Calculated properties

crystal	space group	case	experiment	functional	remark	result
Ti4O2PSe	P-6m2	on the lattice of Ti4C2PSe	-	HSE06 hybrid DFT	-	electronic DOS in a window of about ±0.2 eV centered on the Fermi energy 0.529 states/eV per atom
TiCoPtGa	I-4m2	-	-	r2SCAN meta-GGA	-	electronic DOS in a window of about ±0.2 eV centered on the Fermi energy 0.288 states/eV per atom; mean Fermi velocity ⟨vF⟩ 2.612 10⁵ m/s
Ni3Au3Ag2	Fmm2	-	-	AM05	doubtful: it includes the strain energy of another functional's geometry	ΔH_mix relative to Au3Ag (Pmm2) and Ni3Ag (Pmm2) 52.35 meV per atom
ZrInZn2	I-4m2	-	-	MS1	-	mean atomic volume 18.6 Å3/atom
ω-Nb	-	ε = +3% along [1-100], all other strain components zero	-	EAM (force field)	-	frequency of the lowest Γ-point optical mode (negative values denote imaginary frequencies) -170.1 cm^-1
PdNi2Al intermetallic	P4/mmm, no. 123	-1.5% uniaxial deformation along [001]	-	HSE06 hybrid DFT	-	frequency of the lowest Γ-point optical mode (negative values denote imaginary frequencies) 156.9 cm^-1
InPS2Se2	C2, no. 5	-	-	WC	-	mean atomic volume 25.4 Å3/atom
CaLaZnNbO6	P1, no. 1	-	-	HSE06 hybrid DFT	-	ΘD (elastic) 457.0 K
silver gallium selenide (AgGaSe2)	R-3m, no. 166	-	AgGaSe2 (chalcopyrite, I-42d): band gap 1.83 eV (300 K)	HSE06 hybrid DFT	-	calculated smallest valence-to-conduction band gap at the same k-point 1.144 eV
vanadium tantalum germanide (VTaGe4)	C2/m, no. 12	-	-	GGA-PBEsol	-	mean atomic volume 15.1 Å3/atom
Ba2Al3Ge	P-6m2	-	-	SevenNet-0 (machine-learned potential)	-	frequency of the lowest Γ-point optical mode (negative values denote imaginary frequencies) 45.18 cm^-1
wurtzite ZnTe	P6_3mc, no. 186	(11-20) biaxial strain, ε = +2%	unstrained ZnTe (P63mc): volume 27.59 Å³/atom (diffraction)	PBEsol+D3(BJ)	-	mean atomic volume 28.5 Å3/atom
strontium lutetium copper sulfide (SrLuCuS3)	Cmcm, no. 63	-	-	r2SCAN meta-GGA	-	GH 23.52 GPa; aggregate Young's modulus Y (VRH) 62.75 GPa; Poisson's ratio (Hill) 0.334; longitudinal sound velocity vl (polycrystalline) 4.127 km s⁻¹; vt (polycrystal) 2.060 km s⁻¹
titanium cobalt platinum germanide (Ti3CoPt2Ge3)	R32, no. 155	-	-	HSE06 hybrid DFT	-	mean atomic volume 14.5 Å3/atom
ordered PbS0.75Se0.25	Pmmn, no. 59	-	-	GGA-PBEsol	-	ΔEf -0.43 eV per atom
RbAgGaF5	Pmmm	on the lattice of RbKGaF5	-	r2SCAN meta-GGA	-	frequency of the lowest Γ-point optical mode (negative values denote imaginary frequencies) -51.87 cm^-1; one-third of the trace of the high-frequency dielectric tensor 2.120; direction-averaged n(0) 1.456
indium gallium fluoride (In2GaF5)	I4mm, no. 107	-1% uniaxial deformation along [110]	-	rVV10	-	frequency of the lowest Γ-point optical mode (negative values denote imaginary frequencies) 38.09 cm^-1
indium gallium aluminum nitride (InGaAl2N4)	I-42m, no. 121	(001) biaxial strain, ε = -1.2%	-	GGA-PBEsol	-	frequency of the lowest Γ-point optical mode (negative values denote imaginary frequencies) 173.9 cm^-1
potassium mercury gallium selenide (KHg2GaSe4)	I-4, no. 82	-	-	MACE-MPA-0 (machine-learned potential)	-	highest phonon frequency at q = 0 for the cell used in the calculation 195.3 cm^-1
Ba3Lu4O9	R3	-1.2% biaxial strain in the (10-10) plane	-	GGA-PBEsol	-	E_strained − E_unstrained 3.179 meV per atom; average in-plane stress (tensile positive) -2.702 GPa
ordered Ta0.5Nb0.5P	Pmm2, no. 25	-	-	HSE06 hybrid DFT	-	ΘD (elastic) 498.0 K
copper mercury indium selenide (CuHg2InSe4)	I-4, no. 82	-	-	BEEF-vdW	-	calculated VBM–CBM gap 0.00 eV
Mg4RhCu	P4/mmm	-	-	SevenNet-l3i5 (machine-learned potential)	-	GH 21.75 GPa; aggregate Young's modulus Y (VRH) 58.60 GPa; c11 87.10 GPa; c12 68.00 GPa; c13 56.93 GPa; c33 61.92 GPa
calcium gold phosphide (CaAu2P4)	I4/mmm, no. 139	-	-	r2SCAN meta-GGA	-	mean atomic volume 20.9 Å3/atom
BaRuZnGe2	I-4m2	-	-	GGA-PBEsol	-	bulk resistivity × MFP, basal plane 12.69 10⁻¹⁶ Ω m²; ρ0λ along c 40.24 10⁻¹⁶ Ω m²; Poisson's ratio (Hill) 0.293; longitudinal sound velocity vl (polycrystalline) 3.776 km s⁻¹; vt (polycrystal) 2.043 km s⁻¹; ΘD (elastic) 246.5 K
ordered Mg0.5Hg0.5Se	P-4m2, no. 115	-	-	PET-OMat-S (machine-learned potential)	-	frequency of the lowest Γ-point optical mode (negative values denote imaginary frequencies) 38.76 cm^-1; average lattice thermal conductivity at 300 K 1.751 W/m·K; κph(300 K) perpendicular to the c axis 2.015 W/m·K; lattice thermal conductivity κL along c at 300 K 1.224 W/m·K; κl,avg (300 K, no isotope scattering) 1.776 W/m·K
Mo2PtNi intermetallic	Cmmm, no. 65	-	-	r2SCAN+rVV10	-	electronic DOS in a window of about ±0.2 eV centered on the Fermi energy 0.834 states/eV per atom; mean Fermi velocity ⟨vF⟩ 3.635 10⁵ m/s
BeAl2SiN4	I-42m, no. 121	-	-	GGA-PBEsol	-	ε(0) 9.0
Ta3Ru intermetallic	Pm-3n, no. 223	-	-	WC	doubtful: it includes the strain energy of another functional's geometry	ΔEf -0.25 eV per atom
Mo3Ni intermetallic	Pm-3n, no. 223	-	-	GGA-PBEsol	-	electronic DOS in a window of about ±0.4 eV centered on the Fermi energy 1.072 states/eV per atom; GH 115.9 GPa; aggregate Young's modulus Y (VRH) 304.3 GPa; c11 511.6 GPa; c12 150.1 GPa; c44 85.42 GPa
AlB4N5	R3m, no. 160	10 GPa	-	GGA-PBEsol	-	mean atomic volume 6.5 Å3/atom
Hf2P2Se	P-3m1, no. 164	-	-	GGA-PBEsol	doubtful: the gap is so narrow that the bands may be inverted	electron effective mass m* 0.31 mₑ